DFT results

## hexagonal yttrium oxysulphide (P-3m1)
HSE results
mean atomic volume: 16.3 Å³ per atom

## orthorhombic LiAg₃O₂ (Ibam)
HSE results
mean atomic volume: 14.3 Å³ per atom
experiment: volume 14.10 Å³/atom (diffraction)

## tetragonal BaAu₂O₂ (I4₁/amd)
r²SCAN results
mean atomic volume: 19.2 Å³ per atom

## ScTa2O2N3 (Cmcm)
r²SCAN results
mean atomic volume: 12.9 Å³ per atom

## tetragonal LiAlSiS₄ (I-4)
r²SCAN results
mean atomic volume: 20.7 Å³ per atom

## RhZnSb (F-43m)
r2SCAN+rVV10 results
mean atomic volume: 18.5 Å³ per atom

## rhombohedral NaSnS₂ (R-3m)
r²SCAN results
mean atomic volume: 22.1 Å³ per atom

## tetragonal Sr₂LaTe₃ (I4/mmm)
r²SCAN results
mean atomic volume: 36.1 Å³ per atom

## trigonal Mg₃Pd₃InSb₂ (P3m1)
r²SCAN results
mean atomic volume: 20.9 Å³ per atom

## hexagonal Li₃IrPd₂ (P-6m2)
GGA-PBEsol results
mean atomic volume: 13.3 Å³ per atom

## tetragonal Ra₂BiNbO₆ (I4/m)
r²SCAN results
mean atomic volume: 16.3 Å³ per atom

## orthorhombic PtZnSi (Pnma)
r²SCAN results
mean atomic volume: 14.7 Å³ per atom

## Be2ZrF8 (I-4)
r²SCAN results
mean atomic volume: 10.3 Å³ per atom

## cubic ordered LiIn₀.₅Al₀.₅ (F-43m)
GGA-PBE results
mean atomic volume: 18.0 Å³ per atom

## MoSi2-type Hf2Cu (I4/mmm)
r²SCAN results
mean atomic volume: 18.5 Å³ per atom
experiment: volume 18.64 Å³/atom (diffraction)

## rhombohedral calcium orthotellurate (Ca₃TeO₆) (R3)
GGA-PBEsol results
mean atomic volume: 13.3 Å³ per atom

## orthorhombic Cd₂(BF₄)As (P2₁2₁2₁)
r2SCAN+rVV10 results
mean atomic volume: 18.3 Å³ per atom

## orthorhombic scandium dihydride (ScH₂) (Pnma)
r²SCAN results
mean atomic volume: 8.8 Å³ per atom
experiment: ScH2 (Fm-3m): volume 9.12 Å³/atom (diffraction)

## ThRh3 (Pm-3m)
GGA-PBEsol results
mean atomic volume: 16.8 Å³ per atom
experiment: volume 17.82 Å³/atom (diffraction)

## trigonal MgHg₂Se₃ (P3m1)
optB86b-vdW results
mean atomic volume: 28.7 Å³ per atom

## monoclinic NaSr₃Mg₄Rh₂ (Pm)
r²SCAN results
mean atomic volume: 29.6 Å³ per atom

## trigonal CaBe₂N₂ (P-3m1)
r²SCAN results
mean atomic volume: 9.1 Å³ per atom
experiment: CaBe2N2 (I4/mcm): volume 10.64 Å³/atom (diffraction)

## monoclinic Zr₃I₄Br₂ (Cm)
vdW-DF-cx results
mean atomic volume: 28.3 Å³ per atom

## tetragonal CaLaOs₄B₄ (P4/mmm)
r2SCAN+rVV10 results
mean atomic volume: 16.0 Å³ per atom

## tetragonal Li₂SnGeS₄ (I-42m)
r²SCAN results
mean atomic volume: 20.4 Å³ per atom

## BaRhSi (Pnma)
r²SCAN results
mean atomic volume: 27.0 Å³ per atom

## tetragonal AgZn₂AlO₄ (I-42m)
r²SCAN results
mean atomic volume: 12.1 Å³ per atom

## rhombohedral KCdZn₃P₃ (R3m)
r²SCAN results
mean atomic volume: 21.2 Å³ per atom

## cubic KPt₂ (Fd-3m)
r²SCAN results
mean atomic volume: 19.4 Å³ per atom

## Tl2CaO4 (Cmcm)
r²SCAN results
mean atomic volume: 13.9 Å³ per atom
experiment: volume 13.72 Å³/atom (diffraction)

## tetragonal ThCuPO (P4/nmm)
r2SCAN+rVV10 results
mean atomic volume: 15.6 Å³ per atom

## triclinic Hg₃W₇As₂S₁₂ (P1)
HSE results
mean atomic volume: 28.2 Å³ per atom